First-principles data

In2Ga5P7 (space group Cm), Sn substituting for In (site 2 of 2), 1 in 4 by DFT-LDA → theoretical largest eigenvalue gap in the neighborhood of the Fermi level 0.935 eV, theoretical energy separation between the highest filled and lowest empty states 0.000 eV
KGaPH (space group P3m1) by GW (G₀W₀@r2SCAN) → theoretical largest eigenvalue gap in the neighborhood of the Fermi level 3.113 eV, theoretical energy separation between the highest filled and lowest empty states 3.113 eV
2H-gallium phosphide, Fe at the Ga position (FeGa), 1 out of 18 by vdW-DF-cx (remark: doubtful: the moment doesn't fit the electron count, so bands are partly filled on this k-mesh) → theoretical largest eigenvalue gap in the neighborhood of the Fermi level 0.370 eV, theoretical energy separation between the highest filled and lowest empty states 0.000 eV; vs experimental value: GaP (P63mc): band gap 2.19 eV (nanostructure, film, 10 K, photoluminescence excitation)
In5Ga3As8 (space group Pm) by r2SCAN50 → theoretical largest eigenvalue gap in the neighborhood of the Fermi level 2.633 eV, theoretical energy separation between the highest filled and lowest empty states 2.633 eV
wolframite-type InVO4 (space group P2/c) by evGW0@r2SCAN → theoretical largest eigenvalue gap in the neighborhood of the Fermi level 3.401 eV, theoretical energy separation between the highest filled and lowest empty states 3.401 eV
SnGeSi2O8 (space group P2) by HSE → theoretical largest eigenvalue gap in the neighborhood of the Fermi level 5.054 eV, theoretical energy separation between the highest filled and lowest empty states 5.054 eV
Rb2TeBr4I2 (space group I4/m), neutral Te vacancy, 36-atom cell by HISS → theoretical largest eigenvalue gap in the neighborhood of the Fermi level 2.058 eV, theoretical energy separation between the highest filled and lowest empty states 2.058 eV
K2YSbSe4 (space group P2/m), N at the Se position (NSe) (next to 1 Sb and 2 Y), 1 out of 16 by HSE (remark: doubtful: the cells may differ in a second way, such as a distortion that only some of them made, so their differences needn't come from the stated change) → theoretical largest eigenvalue gap in the neighborhood of the Fermi level 2.072 eV